Calculated properties

According to rSCAN, Sc3As2S (P-3m1) (+1.2% biaxial strain in the (0001) plane) has a mean density of states in a window of roughly ±0.2 eV centred on EF of 0.307 states/eV per atom.

In the lab, unstrained GaFe3 (Pm-3m) shows a volume of 12.67 Å³/atom (diffraction). At the DFT-PBEsol level, GaFe3 (Immm) (uniaxial strain ε = +2% along [010]) shows an average volume per atom of 11.7 Å^3/atom.

At the DFT-PBEsol level, Mg2LiNTe (P4/mmm) shows an electron band mass of 0.14 m0.

At the DFT (r2SCAN) level, IrTi3Hf2 (R-3m) (remark: without LO-TO splitting) shows a maximum zone-center phonon frequency (no LO-TO splitting) of 354 cm^-1.

According to DFT-PBEsol, Al2AgAsSe2 (I-4m2) has an electron band mass of 0.13 m0.

According to DFT-PBEsol, Al2InBAs4 (Amm2) has a bulk elastic modulus of 72 GPa.

According to DFT-PBEsol, C54-titanium disilicide (+2.4% strain along [001], no Poisson relaxation) has an electron-phonon coupling parameter of 0.281 and a conduction-electron mean free path at 300 K of 11.15 nm.

At the PET-OMAD-S (machine-learned potential) level, Zn2AuLa3 (P4/mmm) (remark: doubtful: it relaxed to a cell whose proportions differ from the given one's by over 8%; without LO-TO splitting) shows a maximum zone-center phonon frequency (no LO-TO splitting) of 119 cm^-1.

At the DFT (r2SCAN) level, Zn2Pb4S3Se3 (P3m1) (remark: without LO-TO splitting) shows a maximum zone-center phonon frequency (no LO-TO splitting) of 290 cm^-1.

According to DFT-PBEsol, Sn4Fe2RuIrSr2 (C222) has a mass density of 8.087 g cm⁻³, a mean NN distance of 2.738 angstrom, a length of lattice vector a of 6.095 angstrom, a lattice constant b of 11.64 angstrom, a unit-cell edge length c of 6.106 angstrom and an average nearest-neighbor distance at the 4-coordinate Sn site of 2.583 angstrom.

According to DFT-PBEsol, BaSr3O4 (Pm-3m) (remark: doubtful: two programs disagree under PBEsol) has an εs of 43.2.

At the PET-OMAD-S (machine-learned potential) level, Al9NbTi2 (P-3m1) shows an aggregate shear-wave velocity VS of 3.826 km/s and a Debye characteristic temperature from elastic data of 508.8 K.

At the PET-OMat-S (machine-learned potential) level, V5Ni (P2/m) (+1.5% biaxial strain in the (001) plane) shows an energy difference ΔE with respect to the unstrained lattice of 4.145 meV/atom and a mean in-plane normal stress in the tension-positive convention of 3.423 GPa.

According to LDA (VWN), delta′-niobium nitride (P6_3/mmc) (uniaxial strain ε = -0.8% along [0001]) has a mean density of states in a window of roughly ±0.2 eV centred on EF of 0.212 states/eV per atom and a Fermi-surface average of vF of 4.604 10⁵ m/s.

According to DFT-PBEsol, NbV5Ir2 (P-4m2) has a mean density of states in a window of roughly ±0.4 eV centred on EF of 0.846 states/eV per atom, a G_VRH of 123.0 GPa, a modulus of elasticity (Hill average) of 317.4 GPa, a frequency of the highest optical mode at Γ in the computed cell of 353.9 cm^-1, an enthalpy of mixing ΔH_mix from the Pm-3n end members Nb3Ir and V3Ir of 37.20 meV/atom and a Poisson's ratio (Hill) of 0.291.

At the DFT (LDA) level, Sr2Cd4AlInSi2 (C2) (on the lattice of Sr2Zn4AlInSi2) shows a mean density of states in a window of roughly ±0.2 eV centred on EF of 0.225 states/eV per atom.